Simulation summary

Compound  Symmetry  System  expt.  Functional  Remark  Result
RuRhCoNi  Pc  periodic 2/2 multilayer  -  DFT-PBEsol  -  net magnetic moment 0.56 μB/atom
CsCl-type CsI  Pm-3m  -  band gap = 6.4 eV (host lattice of activated phosphor)  AM05  -  calculated band gap 3.76 eV
La2Pt2SiGe  Imm2  1 + 1 superlattice  -  r2SCAN+rVV10  -  density of states within about 0.4 eV of the Fermi level 0.597 states/eV per atom
face-centered cubic aluminum  -  -  volume = 16.41 Å³/atom (diffraction)  PET-OMAD-S (machine-learned potential)  -  volume 16.2 Å³/atom
NbW<sub>3</sub>  R-3m  -  -  DFT-PBEsol  -  density of states within about 0.4 eV of the Fermi level 0.415 states/eV per atom
PbTl<sub>2</sub>GeTe<sub>2</sub>  -  two-dimensional (2D) nanosheet  -  PET-MAD-S 1.6 (machine-learned potential)  doubtful: it includes the strain energy of another functional's geometry  formation energy -0.03 eV/atom
TiSiGe<sub>2</sub>  P-4m2  -  -  DFT-r2SCAN  doubtful: it includes the strain energy of another functional's geometry  formation energy 0.32 eV/atom
AlGaP<sub>2</sub>  P-4m2  periodic 1/1 multilayer  -  DFT-PBEsol  doubtful  mean electron effective mass 0.41 m_e
MoSeTe  P-6m2  -  -  HSE06@PBE  -  calculated band gap 1.04 eV
Ag<sub>2</sub>TaNbO<sub>6</sub>  R-3  periodic 1/1 multilayer  -  MACE-MPA-0 (machine-learned potential)  -  elastic Debye temperature 430.4 K
VPO<sub>3</sub>  -  two-dimensional (2D) nanosheet  -  DFT-HSE06  doubtful: a missing or small moment may come from starting with too little spin, or none  calculated smallest direct gap 0.729 eV
PbSnSTe  R3m  -  -  DFT-PBE  -  volume 29.7 Å³/atom
rock-salt AgCl  Fm-3m  -  formation enthalpy = -127 kJ/mol, or -0.6581 eV/atom (298.15 K)  DFT-PBE  -  formation energy -0.50 eV/atom
Sb<sub>2</sub>SeTe<sub>2</sub>  -  two-dimensional (2D) nanosheet, bilayer, 180° twist, Se on top of Te  -  PBE+D3(BJ)  doubtful  ionization energy 4.40 eV
cubic gallium arsenide  -  -  density = 5.316 g/cm³ (zincblende, 300 K), a = 5.653 Å (zincblende, 300 K)  DFT-PBEsol  -  density 5.301 g/cm³; mean distance to the nearest neighbour 2.450 Å; lattice constant a 5.659 Å; mean distance from As to its 4 nearest neighbours 2.450 Å
In2GaSb3  I-4m2  -  -  DFT-r2SCAN  -  lattice constant a 4.545 Å; lattice constant c 19.24 Å; density 5.555 g/cm³; mean distance to the nearest neighbour 2.761 Å; mean distance from Sb to its 4 nearest neighbours 2.782 Å